Q: What does DFT (LDA) give for MnCrGe2 [No. 225]?
A: The lowest optical phonon at the zone centre (negative if imaginary) is 145.2 cm⁻¹.

Task: estimate the DFT-PBEsol result for SrRuS3 [Imma].
Answer: formation energy -0.84 eV per atom

Q: What does DFT-PBE give for CrFeB2 [I41md]?
A: The magnetic moment is 0.48 μB per atom.

Q: What does DFT-r2SCAN give for NbWTi2O8 [No. 6] (-0.5% biaxial strain parallel to (001))?
A: The lattice constant a is 4.740 Å, the lattice constant b is 2.885 Å, the lattice constant c is 9.580 Å, the density is 6.344 g/cm³, the mean distance to the nearest neighbour is 1.948 Å and the shortest distance from W to its first shell of neighbours is 1.930 Å.

Experimentally, MgAl2O4 (Fd-3m) has a bulk modulus of 202 GPa (spinel, adiabatic).
Q: What does SevenNet-0 (machine-learned potential) give for MgAl2O4 spinel [Fd-3m]?
A: The bulk modulus is 176 GPa.

Task: estimate the DFT-PBEsol result for Li4MoCrO8 [No. 38] (uniaxially strained by -2.4% along [010], zero transverse strain).
Answer: mean distance to the nearest neighbour 1.781 Å, shortest distance from O to its first shell of neighbours 1.641 Å and longest distance from O to its first shell of neighbours 2.019 Å

Q: What does SevenNet-l3i5+D3(BJ) (machine-learned potential) give for ScInN2 [No. 123] (uniaxially strained by -3% along [110], zero transverse strain) (remark: without LO-TO splitting)?
A: The highest zone-center phonon is 491 cm⁻¹.

Task: estimate the PET-MAD-S 1.6 (machine-learned potential) result for In3NAsSb [No. 156].
Answer: formation energy 0.03 eV per atom

Q: What does PET-OMat-S (machine-learned potential) give for NiCo2As2Cl2 [No. 8] (remark: without LO-TO splitting)?
A: The highest zone-center phonon is 297 cm⁻¹.

Task: estimate the DFT-r2SCAN result for GeSiO4 [No. 216].
Answer: electron effective mass 0.49 electron masses

Q: What does LAK give for SrCaAsI [No. 25] (+0.5% biaxial strain parallel to (001))?
A: The volume is 45.4 Å³ per atom.

Task: estimate the HSE06@PBE result for In2GeSiO7 [Cm] (-2% uniaxial strain along [010]).
Answer: calculated smallest direct gap 4.321 eV

Q: What does DFT-PBEsol give for TaNbO4 [No. 65]?
A: The lattice constant a is 6.976 Å, the lattice constant b is 6.981 Å, the lattice constant c is 2.876 Å, the density is 8.009 g/cm³ and the mean distance to the nearest neighbour is 2.012 Å.

Task: estimate the DFT (LDA) result for MgHgZn2O4 [No. 156].
Answer: formation energy -1.65 eV per atom

Q: What does DFT-r2SCAN give for PtCu2 [No. 225]?
A: The elastic constant C11 is 137.8 GPa, the elastic constant C12 is 142.8 GPa and the elastic constant C44 is -1.96 GPa.

Measurements on unstrained CsSnI3 (Pnma) find a volume of 43.59 Å³/atom (300 K, diffraction).
Task: estimate the DFT-PBE result for alpha-cesium tin iodide (uniaxially strained by +0.8% along [001]).
Answer: volume 51.0 Å³ per atom

Q: What does DFT (LDA) give for MoReS3Se [No. 156]?
A: The formation energy is -0.79 eV per atom.

Q: What does DFT-PBEsol give for MnFeCo [No. 107] (uniaxially strained by -1% along [100])?
A: The magnetic moment is 2.11 μB per atom.

Task: estimate the TPSS result for C2Si3 [No. 12].
Answer: calculated band gap 0.00 eV

Task: estimate the DFT-PBE result for lithium hexafluorostannate [No. 162] (uniaxially strained by +1% along [11-20], zero transverse strain).
Answer: electron effective mass 0.80 electron masses

Experimentally, unstrained Ba2ZrTiO6 (alloy, Pm-3m) has a band gap of 3.3 eV (diffuse reflectance).
Task: estimate the DFT-PBEsol result for Ba2ZrTiO6 [No. 123] (-1.5% biaxial strain parallel to (001)).
Answer: calculated band gap 1.85 eV

Q: What does DFT-PBE give for hcp Ta [P63/mmc] (remark: doubtful: it includes the strain energy of another functional's geometry)?
A: The energy relative to the P42/mnm structure is 282.7 meV/atom.

Task: estimate the DFT-PBE result for TiWO5 [No. 26] (+2% biaxial strain parallel to (001)).
Answer: energy relative to the unstrained cell 1.602 meV/atom and mean in-plane stress, positive in tension 1.010 GPa

Task: estimate the DFT-PBEsol result for GaAlB2N4 [No. 156].
Answer: lowest optical phonon at the zone centre (negative if imaginary) 133.8 cm⁻¹, mean electronic relative permittivity 5.192, long-wavelength refractive index (mean over directions) 2.279 and birefringence (extraordinary less ordinary index) 0.042

Task: estimate the DFT-HSE06 result for VSnTe4 [No. 10].
Answer: largest spin moment on one atom 1.770 μB

Q: What does MACE-MPA-0 (machine-learned potential) give for Fe4Pd2PtNi [No. 12] (remark: without LO-TO splitting)?
A: The highest zone-center phonon is 247 cm⁻¹.

Experiment gives Cu2SnS3 (Cc) a formation enthalpy of -264 kJ/mol (from its formation enthalpy from sulphides).
Task: estimate the DFT-PBEsol result for Cu2SnS3 [Cm] (Cm order) (remark: doubtful: it includes the strain energy of another functional's geometry).
Answer: formation energy -0.31 eV per atom

Task: estimate the DFT-PBEsol result for PtSeTe [P3m1] (+2.4% uniaxial strain along [11-20]).
Answer: density of states within about 0.2 eV of the Fermi level 0.330 states/eV per atom, energy relative to the unstrained cell 4.722 meV/atom and uniaxial stress, positive in tension 2.985 GPa

Task: estimate the DFT-PBEsol result for TaPtNi2Si4 [Pm].
Answer: formation energy -0.43 eV per atom

Task: estimate the Stillinger-Weber (force field) result for Cd3SSeTe [P3m1].
Answer: bulk modulus 50 GPa

Experimentally, Ba2LaRuO6 (P-1) has a volume of 15.59 Å³/atom (diffraction).
Task: estimate the vdW-DF-cx result for Ba2LaRuO6 [No. 12].
Answer: volume 15.6 Å³ per atom

Task: estimate the PET-MAD-S 1.6 (machine-learned potential) result for In2Ga5As7 [No. 1] (+2.4% biaxial strain parallel to (100)).
Answer: energy relative to the unstrained cell 10.79 meV/atom and mean in-plane stress, positive in tension 2.811 GPa